{"compound": "Mg-Al compound Mg4Al", "space_group": "#71", "method": "r²SCAN", "formation energy per atom [eV per atom]": 0.03}
{"compound": "Mn-Pt-Pd compound Mn2PtPd", "space_group": "#123", "method": "PBEsol", "remark": "not the ground state", "V/N [Å³ per atom]": 14.4}
{"compound": "VAlGaInAs4", "space_group": "#6", "system": "uniaxial [100] strain of +2.4%, laterally clamped", "method": "PBEsol", "softest optical mode frequency at q = 0 (negative if unstable) [cm⁻¹]": 41.43}
{"compound": "indium gallium aluminum arsenide In3Ga3AlAs7", "space_group": "#160", "method": "r²SCAN", "formation energy per atom [eV per atom]": -0.42}
{"compound": "ordered Mg0.4Zn0.6O", "space_group": "#139", "system": "(001) in-plane biaxial strain of +3%", "method": "PBEsol", "V/N [Å³ per atom]": 9.9}
{"compound": "Pd-Ni-Ag-In compound PdNiAgIn2", "space_group": "#156", "system": "at p = 4 GPa", "method": "r²SCAN", "V/N [Å³ per atom]": 17.5}
{"compound": "Ta-Cu compound TaCu2", "space_group": "#71", "method": "PET-OMAD-S (machine-learned potential)", "softest optical mode frequency at q = 0 (negative if unstable) [cm⁻¹]": 125.1}
{"compound": "K2TlInCl8", "space_group": "I-4", "system": "at 1 GPa", "method": "AM05", "V/N [Å³ per atom]": 29.7}
{"compound": "FrCsAt2", "space_group": "P4/mmm", "system": "+1.6% biaxial strain in the (001) plane", "method": "optB86b-vdW", "energy difference ΔE with respect to the unstrained lattice [meV/atom]": 1.979, "mean in-plane normal stress in the tension-positive convention [GPa]": 0.394}
{"compound": "Ir3CoSb4Te4", "space_group": "#146", "system": "(0001) in-plane biaxial strain of -2.4%", "method": "HSE06", "V/N [Å³ per atom]": 20.8}
{"compound": "ordered Mg0.5Hg0.5S", "space_group": "#115", "method": "PET-OMAD-S (machine-learned potential)", "V/N [Å³ per atom]": 23.8}
{"compound": "V-Co-Zn compound VCo2Zn", "space_group": "#123", "system": "[110], [001] shear strain component = +1.5%", "method": "r²SCAN", "remark": "without LO-TO splitting", "highest phonon wavenumber at q = 0 (without LO–TO splitting) [cm⁻¹]": 295}
{"compound": "platinum silicide", "space_group": "#12", "method": "vdW-DF-cx", "V/N [Å³ per atom]": 16.3, "experimental value": "PtSi (Pnma): volume 14.95 Å³/atom (diffraction)"}
{"compound": "Rh3P3ICl5", "space_group": "#157", "method": "MACE-MPA-0+D3(BJ) (machine-learned potential)", "B_0 [GPa]": 36}
{"compound": "La2PtAl3", "space_group": "R-3m", "system": "at 1 GPa", "method": "r²SCAN", "softest optical mode frequency at q = 0 (negative if unstable) [cm⁻¹]": 84.23}
{"compound": "B1 scandium phosphide", "method": "PET-OMat-S (machine-learned potential)", "formation energy per atom [eV per atom]": -1.50, "experimental value": "formation enthalpy -343 kJ/mol (298 K, Knudsen effusion at 1767-2209 K)"}
{"compound": "ilmenite-type ZnTiO3", "space_group": "R-3", "system": "+0.75% uniaxial strain along [0001]", "method": "LDA", "V/N [Å³ per atom]": 10.0}
{"compound": "ordered Mg0.5Cd0.25Zn0.25Te", "space_group": "#156", "method": "r²SCAN", "softest optical mode frequency at q = 0 (negative if unstable) [cm⁻¹]": 25.73, "average κ_L at 300 K [W/(m K)]": 5.264, "in-plane (⊥ c) lattice thermal conductivity at 300 K [W/(m K)]": 5.832, "c-axis lattice thermal conductivity at 300 K [W/(m K)]": 4.130, "Tr(κ_L)/3 at 300 K with zero isotopic mass variance [W/(m K)]": 5.423}
{"compound": "Mg2H2O3", "space_group": "#164", "system": "ε_[11-20] = -1%, uniaxial", "method": "PET-OMAD-S+D3(BJ) (machine-learned potential)", "V/N [Å³ per atom]": 8.1}
{"compound": "ordered Mg0.25Hg0.5Zn0.25Te", "space_group": "#156", "system": "[11-20], [0001] shear strain component = +1.12%", "method": "evGW0@r²SCAN", "calculated VBM–CBM gap [eV]": 0.89}
{"compound": "CaSnO3", "space_group": "Cmcm", "method": "PBEsol", "remark": "without LO-TO splitting", "highest phonon wavenumber at q = 0 (without LO–TO splitting) [cm⁻¹]": 668}
{"compound": "argutite (germanium oxide)", "method": "r²SCAN", "calculated minimum vertical band gap [eV]": 2.514, "experimental value": "optical gap 5.35 eV (rutile, direct-allowed transition)"}
{"compound": "Pd-Ni-Ga compound PdNi2Ga", "space_group": "#123", "system": "(110) in-plane biaxial strain of +1.6%", "method": "HSE06", "remark": "doubtful: it relaxed to a cell whose proportions differ from the given one's by over 8%; without LO-TO splitting", "highest phonon wavenumber at q = 0 (without LO–TO splitting) [cm⁻¹]": 238}
{"compound": "La-Y-Rh compound LaY3Rh4", "space_group": "#8", "method": "r²SCAN", "calculated VBM–CBM gap [eV]": 0.00}
{"compound": "orthorhombic silicon disulfide", "space_group": "#72", "method": "DD-r²SCANH", "calculated minimum vertical band gap [eV]": 5.243}
{"compound": "V-Mn-Al compound VMnAl2", "space_group": "#216", "method": "optB86b-vdW", "softest optical mode frequency at q = 0 (negative if unstable) [cm⁻¹]": 204.4}
{"compound": "W-Rh-Cu-Al compound W2Rh2CuAl3", "space_group": "#99", "method": "vdW-DF-cx", "V/N [Å³ per atom]": 14.5}
{"compound": "tetradymite-type Bi2Te2Se", "space_group": "R-3m", "system": "+3% uniaxial strain along [1-100], other dimensions held", "method": "r²SCAN+D3(BJ)", "remark": "without LO-TO splitting", "highest phonon wavenumber at q = 0 (without LO–TO splitting) [cm⁻¹]": 150, "experimental value": "Bi2Te2Se (R-3m): highest zone-centre phonon 155 cm⁻¹ (at 10 K, by Raman scattering, on a single crystal)"}
{"compound": "molybdenum tungsten nitride MoW2N6", "space_group": "#21", "system": "at p = 1 GPa", "method": "r²SCAN", "maximum distance from Mo to its first-shell neighbors [Å]": 1.832, "relative volume change [%]": -0.912}
{"compound": "Co-Ag-Ni compound Co3Ag2Ni3", "space_group": "#156", "method": "PBEsol", "magnetization M [Bohr magnetons per atom]": 0.84}
{"compound": "L12 CrNi3", "space_group": "Pm-3m", "method": "LDA", "average DOS within approximately ±0.4 eV of the Fermi level [states/eV per atom]": 1.262, "degree of spin polarisation around E_F [%]": 64.47, "largest local magnetic moment (spin contribution) [Bohr magnetons]": 1.894}
{"compound": "Hf3SSe2Te3", "space_group": "#156", "system": "(0001) in-plane biaxial strain of -4.5%", "method": "rVV10", "remark": "without LO-TO splitting", "highest phonon wavenumber at q = 0 (without LO–TO splitting) [cm⁻¹]": 300}